Calculated properties

formula & space group & method & spin moment at the Cr site [μB] & measured \\
\hline
A15 Cr$_{3}$Ga & - & optB88-vdW & 0.00 & - \\
ZnCr2Se4 & Fd-3m & BLYP & 2.87 & ordered moment 3.04 μB (for Cr, 1.5 K, powder neutron diffraction) \\
MgCr2O4 & Fd-3m & HSE06 & 2.46 & ordered moment 2.63 μB (for Cr, 4.2 K) \\
CrCl3 & C2/m & LDA & 2.47 & CrCl3 (R-3): ordered moment 2.86 μB (single crystal, for Cr, 5.5 K, single-crystal neutron diffraction) \\
K3Cr2P3S12 & P21/c & vdW-DF2 & 2.69 & - \\
rock salt chromium mononitride & - & PBE & 2.06 & ordered moment 2.4 μB (for Cr, in the orthorhombic phase below the Néel point, by neutron diffraction) \\
spinel zinc thiochromite & Fd-3m, #227 & revPBE & 2.67 & - \\
A15 Cr$_{3}$Ir & - & rVV10 & 0.91 & - \\
AlB2-type CrB2 & P6/mmm & LAK & 2.13 & ordered moment 0.5 μB (hexagonal C32 (AlB2-type), single crystal, for Cr, neutron scattering) \\
zircon-type yttrium chromate(V) & - & r2SCAN+D4 & 0.80 & - \\
cadmium chromium selenide spinel & - & rev-vdW-DF2 & 2.85 & - \\
spinel mercury chromium selenide & - & MS2 & 2.78 & ordered moment 3 μB (for Cr, 2 K, saturation magnetization per Cr ion) \\